DFT results

| Crystal | Space group | Method | Computed band gap [eV] | experiment |
|---|---|---|---|---|
| silver fluoride | I4̄m2, tetragonal | r²SCAN | 0.10 | AgF (phase not stated): band gap = 2.8 eV (single crystal, indirect) |
| NaHf₂PS₂ | P3̄m1, trigonal | r²SCAN | 0.00 | - |
| Hg2Sb4O5Br4 | P21/c | HSE06 | 3.22 | - |
| defect chalcopyrite cadmium indium telluride | I4̄, tetragonal | HSE06 | 1.66 | band gap = 1.26 eV |